Computed values

crystal	space group	case	method	remark	result	observed
Sn3Si2CGe4(100) surface	Imm2	6.0-Å-thick slab	PET-OMAD-S (machine-learned potential)	-	specific surface energy 0.88 J/m²	-
reidite (ZrSiO4)	I41/a	(001) surface, 13.1 Å film	r²SCAN	-	computed band gap 4.56 eV	bulk ZrSiO4 (body-centred tetragonal, I41/amd): band gap 6.5 eV (approximate)
Na2PS3(110) surface	C2/m	16.7-Å-thick slab	HSE06@PBE	-	computed band gap 3.94 eV	-
Ga6Te2SSe3	-	sheet	HSEsol	doubtful	ionization potential (IP) 6.06 eV	-
SrHfZn3CdSb4	Pm	-	LAK	doubtful: it includes the strain energy of another functional's geometry	energy relative to the composition-weighted average of SrHfZn4Sb4 and SrHfCd4Sb4 in their P2/m forms -5.852 meV atom⁻¹	-
GaAl3B2N6	Cm	Sn_Al center (site 3 of 3), 1 out of 9	LDA	doubtful: it includes the strain energy of another functional's geometry	substitution energy E_sub 6.44 eV	-
BaSrPrSbO6	F-43m	-	PBEsol	-	computed band gap 0.00 eV	-
α-silver orthovanadate	-	-	PBE	-	reciprocal of the direction-averaged inverse hole effective mass 1.131 m_0	-
Cd3SSe2(100) surface	I-4m2	8.6-Å-thick slab	PBE	-	ionization potential (IP) 5.79 eV	-
sodium chloride(110) surface	-	4.0-Å-thick slab	PBE	-	average nearest-neighbour interatomic distance 2.650 Å; slab thickness between the outermost nuclei 2.080 Å; shortest interatomic distance 2.650 Å	-
Y2Sc2AlN5	R3m	C_N center (next to 3 Al and 3 Y), 6.67% C substitution	PBEsol	-	a 3.250 Å; cell length c 39.17 Å; average distance from the dopant site to its 6 nearest neighbors 2.312 Å; relative change in mean atomic volume 0.851 %	-
Al2Se2ClBr	Pmm2	neutral V_Al center (next to 2 Cl and 4 Se), (001) biaxial strain ε = -1.2% (indexed on the ordered crystal's axes), 24 atoms per cell, elemental reference states	r2SCAN+D3(BJ)	doubtful: it includes the strain energy of another functional's geometry	energy of formation 3.82 eV	-
Li2GaPTe	-	(110)-cut slab, film thickness ~10 Å, plane indexed on the ordered lattice, Na replacing the outermost Li atoms	PBE	-	workfunction 2.29 eV	-
Cd3SSeTe(11-20) surface	P3m1	6.6-Å-thick slab	HSE06	-	electron affinity 3.81 eV	-
La3NbO7	Cmcm	-	LDA	-	computed band gap 2.92 eV	La3NbO7 (phase not stated): band gap 3.9 eV (powder)
rhombohedral tungsten disulfide	-	two-dimensional (2D) nanosheet, 3-layer slab	r2SCAN+D3(BJ)	doubtful	ionization potential (IP) 5.27 eV	WS2 (R3m): ionisation energy 5.74 eV (film, 1 layer)
Pb4SSeTe2	Fmmm	Cl_S center, 12.5% Cl substitution	PBE	-	a 8.954 Å; unit-cell parameter b 12.81 Å; cell length c 17.93 Å; average distance from the dopant site to its 6 nearest neighbors 3.289 Å; relative change in mean atomic volume 0.578 %	-
Bi3AsSe6	Cm	-	PBE+D3(BJ)	-	mean spacing of neighbouring layers 9.405 Å	-
Hg3S2Se	C2	Bi_S center, 1 out of 8	PBE+D3(BJ)	-	a 7.447 Å; average distance from the dopant site to its 2 nearest neighbors 2.758 Å	-
2H-tin disulfide	P-3m1	two-dimensional (2D) nanosheet, 2-layer slab	optB86b-vdW	-	reciprocal of the direction-averaged inverse hole effective mass 0.448 m_0	-
antimony trisulfide	C2/m	-	SevenNet-0+D3(BJ) (machine-learned potential)	-	volume 23.1 Å³/atom	Sb2S3 (Pnma): volume 24.25 Å³/atom (diffraction)
Ti2AlN3	P-1	-	r²SCAN	-	electronic DOS in a window of about ±0.4 eV centered on the Fermi energy 0.251 states/eV per atom	-
NiAl	R-3m	neutral C interstitial, 32-atom cell, Ni-rich	PBE	-	energy of formation 1.60 eV	-
tungsten digermanide	I4/mmm	Ga_Ge center, 1 out of 18	PBE	-	a 3.343 Å; cell length c 8.291 Å; average distance from the dopant site to its 10 nearest neighbors 2.749 Å; relative change in mean atomic volume -0.120 %	-
InGaSb2	P3m1	(11-20) surface, 4.5 Å film	vdW-DF-cx	-	ionization potential (IP) 4.98 eV	-
gold(111) surface	-	21.6-Å-thick slab	CHGNet 0.3.0 (machine-learned potential)	-	specific surface energy 0.36 J/m²	Au (fcc, Fm-3m): mean surface energy 1.4 J/m²
L12 Ag3In(111) surface	-	7.3-Å-thick slab	r2SCAN+SOC	doubtful	electronic DOS in a window of about ±0.2 eV centered on the Fermi energy 0.501 states/eV per atom	-
NaAgAu2F8	I422	-	PBEsol	-	highest Γ-point phonon frequency of the simulation cell 558.5 1/cm; energy relative to the composition-weighted average of AgAuF4 and NaAuF4 in their I4/mcm forms 0.722 meV atom⁻¹; isotropic shear modulus μ (Hill approximation) 16.21 GPa; Young's modulus (Voigt–Reuss–Hill average) 43.11 GPa; ν (Hill average) 0.330; speed of sound (longitudinal, polycrystalline) 3.115 km s⁻¹	-
boron nitride	P-6m2	two-dimensional (2D) nanosheet, 4-layer slab	rev-vdW-DF2	-	energy of cleavage 0.39 J/m²	-
InTaS2Se2	P21/c	(001) surface, 6.3 Å film	PBEsol	-	electron affinity 4.87 eV	-
SnGeN2(010) surface	Ima2	7.8-Å-thick slab	PBE	-	electron affinity 3.46 eV	-
beta-thorium tetrachloride(110) surface	-	17.9-Å-thick slab	r²SCAN	-	average nearest-neighbour interatomic distance 2.705 Å; slab thickness between the outermost nuclei 18.31 Å; shortest interatomic distance 2.548 Å	-